monoclinic Rb4SnGe3Sb2Bi2 (Cm) by DFT (PBEsol) -> average distance between Sn and its 3 nearest neighbours 2.933 Å, average distance between Ge and its 3 nearest neighbours 2.785 Å
rhombohedral HfTeCl2 (R3m) by PET-MAD-S 1.6 (machine-learned potential) -> stiffness matrix element C11 65.97 GPa, stiffness matrix element C12 135.1 GPa, stiffness matrix element C13 46.83 GPa, stiffness matrix element C33 105.8 GPa, stiffness matrix element C44 36.25 GPa
tetragonal Pd-In-Zn compound PdIn3Zn4 (P4/mmm) by r2SCAN+D3(BJ)-ATM+SOC -> average DOS within approximately ±0.2 eV of the Fermi level 0.292 states/eV per atom
trigonal Zr-Ta-Rh compound ZrTa2Rh9 (P-3m1) by r2SCAN+SOC -> atomic volume 15 Å3/atom
monoclinic AlMgTlI2Br4 (C2) by r2SCAN meta-GGA -> crystallographic density D_x 4.465 g cm⁻³, mean nearest-neighbor separation 2.679 Å, a-axis length 7.048 Å, cell parameter along the b axis 11.74 Å, unit-cell parameter c 7.481 Å, lattice angle β of the conventional cell 94.68 deg
Sr2Li2CoO2S2 (I4/mmm), +1.5% uniaxial strain along [001] by MACE-MPA-0 (machine-learned potential) (remark: doubtful: it relaxed to a cell whose proportions differ from the given one's by over 8%) -> atomic volume 16 Å3/atom
monoclinic In2Ga3P4Sb (Cm) by r2SCAN meta-GGA -> atomic volume 24 Å3/atom
3R-MoTe2 (R3m) by rVV10 -> lowest q = 0 optical phonon frequency ν_opt (minus sign if imaginary) 111.9 cm^-1, directionally averaged lattice thermal conductivity κ_L at 300 K 14.02 W/m·K, lattice contribution to the thermal conductivity normal to the c axis at 300 K 19.87 W/m·K, average κ_L at 300 K (isotopically pure) 14.84 W/m·K; vs lab value: MoTe2 (P63/mmc): thermal conductivity 19 W/(m K) (single crystal, in the basal plane, 300 K, beam-offset TDTR)
cubic nickel fluoride (NiF3) (Pm-3m), constrained to the TiF3 lattice by SevenNet-l3i5 (machine-learned potential) -> lowest q = 0 optical phonon frequency ν_opt (minus sign if imaginary) 148.5 cm^-1
orthorhombic Au2NaRbSeS (Amm2) by HSE06 hybrid DFT -> a-axis length 6.238 Å, cell parameter along the b axis 6.428 Å, unit-cell parameter c 9.131 Å, crystallographic density D_x 5.564 g cm⁻³, mean nearest-neighbor separation 2.625 Å, average distance between Na and its 13 nearest neighbours 3.716 Å
monoclinic Au2AsPO8 (C2), +3.6% strain along [010], no Poisson relaxation by SCAN+rVV10 (remark: doubtful: it relaxed to a cell whose proportions differ from the given one's by over 8%) -> energy relative to the unstrained structure 0.780 meV per atom, uniaxial tensile stress (negative in compression) 0.932 GPa
trigonal zirconium niobium rhenium sulfide (ZrNb2ReS8) (P3m1), +1.6% biaxial strain parallel to (0001) by vdW-DF (remark: doubtful: a missing or small moment may come from starting with too little spin, or none) -> net magnetization 0.0 μB/atom
CsLiTeCl6 (P312) by GW (G0W0@HSE06) -> calculated band gap 5.4 eV
Cu2ZnSnS4 (I-4), +3% uniaxial strain along [001], other dimensions held by GW (G0W0@r2SCAN) -> calculated lowest direct band-gap energy E_dir 0.767 eV
tetragonal CdSiP2 (I-42d), pressurized to 0.5 GPa by PET-OMAD-S (machine-learned potential) -> directionally averaged lattice thermal conductivity κ_L at 300 K 10.60 W/m·K, lattice contribution to the thermal conductivity normal to the c axis at 300 K 10.88 W/m·K, c-axis lattice thermal conductivity at 300 K 10.05 W/m·K, average κ_L at 300 K (isotopically pure) 10.91 W/m·K; vs lab value: CdSiP2 (I-42d) at ambient pressure: thermal conductivity 13.6 W/(m K) (295 K)
Ag4Zn2Si2Se3S5 (P1) by DD-r2SCANH -> calculated band gap 2.8 eV